compound	space group	system	theory	remark	result	experimental value
NaBiF4	R-3m	-	LDA	without LO-TO splitting	top zone-centre optical mode 443 1/cm	-
TaMoC2	P4/mmm, tetragonal	-	r²SCAN	-	compression modulus 342 GPa	-
Ti3CrN4	Pm-3m, cubic	-	PBEsol	-	V/N 9.1 Å^3/atom	-
ordered AlSe0.5S0.5	-	free-standing 2D crystal, -1.5% equibiaxial in-plane strain	r²SCAN	-	theoretical band-gap energy 2.31 eV	-
monoclinic HfO2	P21/c	-	HSE06@PBE	-	theoretical band-gap energy 5.86 eV	band gap = 5.7 eV (monoclinic)
anatase titanium dioxide	-	-	HSE06	-	theoretical direct band gap 4.019 eV	smallest direct gap = 3.98 eV (anatase, experiment quoted from earlier work)
Ge2SSe	R-3m	-	SevenNet-l3i5 (machine-learned potential)	-	shear modulus (VRH average) 31.63 GPa; Young's modulus (Voigt–Reuss–Hill average) 79.54 GPa; single-crystal elastic constant C11 96.58 GPa; single-crystal elastic constant C12 30.35 GPa; single-crystal elastic constant C13 40.21 GPa; single-crystal elastic constant C33 77.52 GPa	-
ordered GaTe0.25Se0.25S0.5	P3m1, trigonal	-	rVV10	-	formation energy -0.55 eV per atom	-
Ag5InPO6	P312	-	PBEsol	-	V/N 12.5 Å^3/atom	-
copper(I) telluride (Cu2Te)	C2/c, monoclinic	-	rVV10	doubtful: it includes the strain energy of another functional's geometry	ΔE (vs. Fm-3m phase) -13.15 meV per atom	-
w-boron nitride	P6_3mc, hexagonal	-	PBEsol+D3(BJ)	-	theoretical band-gap energy 4.92 eV	BN (hexagonal, P63/mmc): band gap = 6.0 eV (direct)
Mo2ReS3Se3	-	sheet, +1.5% biaxial strain in its plane	PBEsol	doubtful: the average over energy may be far from the value at the Fermi level itself, and can even change the other way	DOS within ~0.2 eV of E_F 0.578 states/eV per atom	-
Si2GeO6	C222, orthorhombic	-1% isotropic strain within the (010) plane	PBEsol	-	V/N 14.5 Å^3/atom	-
cubic cobalt hexafluorozirconate	Fm-3m, cubic	+2% isotropic strain within the (110) plane	r²SCAN+rVV10	-	largest atomic spin magnetic moment 2.622 μ_B	-
carbon (C)	-	free-standing 2D crystal, ΔL/L_0 = +2.25% along the in-plane direction orthogonal to a shortest lattice vector, other dimensions clamped	SCC-DFTB+LJ (tight binding)	-	total energy per atom referenced to zero strain 17.25 meV per atom; uniaxial stress as force per unit width (positive for tension) 9.069 N/m	-
ordered Mg0.5Cd0.5Si0.5Ge0.5O3	R3, rhombohedral	-	HSE06@PBE	-	theoretical direct band gap 4.522 eV	-
LiAg7	Fm-3m, cubic	shear strain of +3% between the [001] and [110] directions	PBE+rVV10L	-	total energy per atom referenced to zero strain 2.318 meV per atom; shear stress 1.495 GPa	-
In4ScAlAs5N	P3m1	-	PET-OMat-S (machine-learned potential)	-	V/N 26.0 Å^3/atom	-
LuFe4Al8	I4/mmm, tetragonal	-	PBE	-	a 8.653 Å; unit cell dimension c 5.011 Å	a = 8.726, c = 5.044 Å (diffraction)
WMo6CrN8	Pm, monoclinic	-1% isotropic strain within the (001) plane	PET-OMat-S (machine-learned potential)	-	V/N 9.7 Å^3/atom	-
Mg3Au	P6_3/mmc, hexagonal	-	PET-MAD-S 1.6 (machine-learned potential)	-	formation energy -0.37 eV per atom	-
Ta2Nb4AsP5	Cm, monoclinic	uniaxially strained by +2% along [010], zero transverse strain	PET-MAD-S 1.6 (machine-learned potential)	-	total energy per atom referenced to zero strain 5.669 meV per atom; applied uniaxial stress (σ > 0 for tension) 5.571 GPa	-
cubic YSn3	-	-2.4% [111] uniaxial strain	LDA	doubtful	DOS within ~0.2 eV of E_F 0.489 states/eV per atom	-
ordered Ga0.5Al0.5N	P3m1, trigonal	cell parameters taken from InAlN2	r²SCAN	-	theoretical direct band gap 1.909 eV	-
Ba2LuTaO6	Fm-3m	-	PBEsol	-	V/N 14.6 Å^3/atom	-
InCuH2O2	P-4m2, tetragonal	under 2 GPa	PBE	-	V/N 11.0 Å^3/atom	-
CsRbLi4I6	C2/m, monoclinic	-	PBE	-	formation energy -1.43 eV per atom	-
Ta4MnZn3Al4	Amm2, orthorhombic	-	PBE	-	a 8.287 Å; lattice constant b 5.062 Å; unit cell dimension c 8.676 Å	-
CsCu2I3	Cmcm, orthorhombic	+1.5% isotropic strain within the (010) plane	r²SCAN	-	a 11.60 Å; lattice constant b 13.63 Å; unit cell dimension c 5.594 Å; calculated density 4.812 g/cc; average nearest-neighbour interatomic distance 2.837 Å; distance from cesium to the closest atom in its first coordination shell 3.911 Å	CsCu2I3 (Cmcm): a = 10.505, b = 13.147, c = 6.072 Å (diffraction, on the paper's own axes); unstrained CsCu2I3 (Cmcm): density = 5.01 g/cm³ (single crystal)
LaYNi2O6	P4/mmm	-	PBEsol	-	DOS within ~0.2 eV of E_F 0.244 states/eV per atom	-
ordered Ba0.5Sr0.5ZrO3	P4/mmm, tetragonal	+1.5% (001) biaxial strain, out-of-plane dimension fixed	PET-MAD-S 1.6 (machine-learned potential)	-	total energy per atom referenced to zero strain 7.659 meV per atom; mean in-plane normal stress in the tension-positive convention 5.395 GPa	-
AlOI	Pmmn	-	PET-OMAD-S+D3(BJ) (machine-learned potential)	-	V/N 18.1 Å^3/atom	-